Computed values

1. Ba2ZnP2 (Cmc21): hybrid DFT (HSE06) calculated band gap 0.66 eV
2. Sr3O2(PO4) (Cmc21): DFT (r2SCAN) electron density of states mass 9.8 m_e, effective density of conduction states at 300 K 7.7e+20 per cm³, distance to the next conduction band of its spin 0.00 eV, hole mass 3.0 m_e, hole density of states mass 7.8 m_e, effective density of valence states at 300 K 5.4e+20 per cm³
3. Zr4GaC2S (#187): DFT (r2SCAN) states at the Fermi level per eV per atom of its element (Zr 4d) 0.39, states at the Fermi level per eV per atom of its element (Ga 4s) 0.021, states at the Fermi level per eV per atom of its element (Ga 4p) 0.15, states at the Fermi level per eV per atom of its element (C 2p) 0.031, states at the Fermi level per eV per atom of its element (S 3p) 0.026
4. Mg3Pt2Zn4 intermetallic (#164): DFT (r2SCAN) permittivity at 633 nm (ε1) -9.3, permittivity at 633 nm (ε2) 4.8
5. Ca3RhIn3Sn2 (P-62m): DFT (r2SCAN) mean Bader basin volume (Ca) 14.8 Å³, mean Bader basin volume (Rh) 26.8 Å³, mean Bader basin volume (In) 26.2 Å³, mean Bader basin volume (Sn) 38.0 Å³
6. CaNiF5 (calcium nickel fluoride) (#14): hybrid DFT (HSE06) calculated band gap 3.51 eV
7. LaOBr (P4/nmm): hybrid DFT (HSE06) calculated band gap 5.30 eV; vs experimental value: optical gap 5.35 eV (powder, diffuse reflectance edge)
8. BaSr2RhO6 (barium strontium rhodium oxide) (#14): DFT (r2SCAN) mean spins with what they induce (Rh) 3 μB
9. Ba8AgAu5 (I-4): DFT (r2SCAN) volume 37.2 Å³/atom
10. TlCrP2S7 (#5): DFT (r2SCAN) field gradient Vzz (P) 3.19 ×10²¹ V/m², field gradient's asymmetry (P) 0.24
11. Zr4Pd3Au intermetallic (#6): DFT (r2SCAN) volume 19.4 Å³/atom
12. SrMnNiGe2 (strontium manganese nickel germanide) (#119): DFT (r2SCAN) site moments (Mn) 3.51 μB, site moments (Ge) -0.09 μB
13. Y2Ir4GaSn3 (P-4m2): DFT (r2SCAN) colour CIELAB (L*) 76, colour CIELAB (a*) -2, colour CIELAB (b*) 4, colour CIELAB (C*) 4
14. BaSbO2I (#63): r²SCAN+rVV10 electrons per atom (filled shells, O 2p) 5.1, band centre from the valence band top (filled shells, O 2p) -3.15 eV, electrons per atom (filled shells, I 5p) 5.7, band centre from the valence band top (filled shells, I 5p) -1.74 eV
15. TaW2 intermetallic (#63): DFT (r2SCAN) volume 16.5 Å³/atom
16. TlCuTc2O8 (thallium copper technetium oxide) (#12): DFT (r2SCAN) distance to the next valence band 0.34 eV
17. BaAg8As4 (barium silver arsenide) (#87): DFT (r2SCAN) mean Bader charge (Ba) 1.43 e, mean Bader charge (Ag) 0.10 e, mean Bader charge (As) -0.57 e
18. La2NiP2 (P63/mmc): DFT (r2SCAN) electrons per atom (filled shells, La 5d) 2.0, electrons per atom (filled shells, La 4f) 0.2, band centre from the Fermi level (filled shells, La 4f) -1.75 eV, electrons per atom (filled shells, Ni 3d) 8.9, band centre from the Fermi level (filled shells, Ni 3d) -1.56 eV, electrons per atom (filled shells, P 3p) 3.9
19. LaCdB5O10 (#14): DFT (r2SCAN) energy above hull 0.0 meV/atom, cohesive energy 6.49 eV/atom, density 4.62 g/cm³
20. Fr2Cr3Se6 (francium chromium selenide) (#12): r²SCAN+rVV10 sizes of spin moments (with spin-orbit coupling, Cr) 2.91 μB, sizes of spin moments (with spin-orbit coupling, Se) 0.17 μB, net spin moment (with spin-orbit coupling) 8.17 μB per formula unit
21. SrIn2Se4 (strontium indium selenide) (#70): DFT (r2SCAN) r2SCAN gap without the coupling 2.18 eV
22. Rh6CuGa5 intermetallic (#65): DFT (r2SCAN) plasma frequency 4.36 eV, rms Fermi velocity 6.12 ×10⁵ m/s, resistivity times mean free path 18.9 ×10⁻¹⁶ Ω m², lowest plasma frequency 4.18 eV, highest plasma frequency 4.45 eV, resistivity times mean free path along best axis 18.1 ×10⁻¹⁶ Ω m²
23. La5Sn2Te2 (lanthanum tin telluride) (#64): r²SCAN+rVV10 states at Fermi level with spin-orbit coupling 0.74 per eV per atom
24. YScMn2Si2 (P4mm): DFT (r2SCAN) interband ε2 (3 eV) 12, interband ε2 (5 eV) 8.6
25. La5Ru3Al2 (I213): DFT (r2SCAN) unscreened plasma energy of free electrons 1.93 eV, lowest plasmon 11.95 eV, sunlight absorbed by an opaque piece 43 %, daylight through a 10 nm film 16 %, mean interband ε2 from 800 to 2500 nm 35
26. Tl2MoO2F4 (#40): DFT (r2SCAN) hole mass (along a) 1.1 m_e, hole mass (along c) 2.4 m_e, hole mass (along b) 17 m_e
27. Dy4CoCd intermetallic (#216): DFT (r2SCAN) wavelength (dip in reflectance) 620 nm, reflectance (dip in reflectance) 51 %
28. Rh2VTe6 (rhodium vanadium telluride) (#12): r²SCAN+rVV10 states at Fermi level with spin-orbit coupling 0.42 per eV per atom
29. Mg(H2PO4)2·2H2O (#14): r²SCAN+rVV10 volume 8.7 Å³/atom
30. BaAg3Ga (Imma): DFT (r2SCAN) unscreened plasma energy of free electrons 3.33 eV, least unscreened plasma energy over polarisations 3.25 eV, lowest plasmon 8.09 eV, plasmonic quality −ε1/ε2 at 633 nm 0.39, sunlight absorbed by an opaque piece 39 %, daylight through a 10 nm film 32 %
31. SrPd2Zn3 intermetallic (#191): DFT (r2SCAN) electrons per atom (filled shells, Pd 4d) 9.6, band centre from the Fermi level (filled shells, Pd 4d) -3.21 eV, electrons per atom (filled shells, Zn 3d) 10, band centre from the Fermi level (filled shells, Zn 3d) -7.54 eV
32. Cu7Ag intermetallic (#12): DFT (r2SCAN) unscreened plasma energy of free electrons 8.63 eV, least unscreened plasma energy over polarisations 8.40 eV, plasmonic quality −ε1/ε2 at 633 nm 1.4, sunlight absorbed by an opaque piece 18 %, daylight through a 10 nm film 41 %, mean interband ε2 from 800 to 2500 nm 1.8